DFT results

Formula	Space group	Theory	Volume per atom [Å³/atom]	experiment
Ag2HgGeTe2S2	P1	r2SCAN meta-GGA	27.4	-
mitrofanovite Pt3Te4	No. 166	r²SCAN+rVV10	23.7	volume 23.21 Å³/atom (diffraction)
Hg8Zn3MnTe12	P1	r²SCAN+rVV10	32.6	-
Ga8Al8As8P7N	P1	r²SCANh	20.7	-
cubic SrTiO3	Pm-3m	r²SCAN+rVV10	11.8	volume 11.91 Å³/atom (diffraction)
K4SnO4 (potassium orthostannate)	No. 2	r2SCAN meta-GGA	20.0	volume 19.83 Å³/atom (diffraction)
HgY3Se2	No. 71	r²SCAN+rVV10	25.1	-
MoCu2O4	No. 15	r²SCAN+rVV10	12.0	-
SnAg2Ca3	No. 63	r2SCAN meta-GGA	27.9	-
LuCu2O4	I41/a	HSE06 hybrid DFT	10.6	-
TmTe (thulium monotelluride)	No. 225	r²SCAN+rVV10	27.5	volume 31.82 Å³/atom (diffraction)
Janus SnSeS	No. 156	r²SCAN+rVV10	24.7	-